According to PET-MAD-S 1.6 (machine-learned potential), Pb2MgSe2Te in I4/mmm has an elastic constant C44 of 5.36 GPa and a Voigt-Reuss-Hill Poisson ratio ν_VRH of 0.340.

According to PW91, AlB2-type ScB₂ has a volume per atom of 10.1 Å³ per atom. Experimentally, it has a volume of 10.08 Å³/atom (diffraction).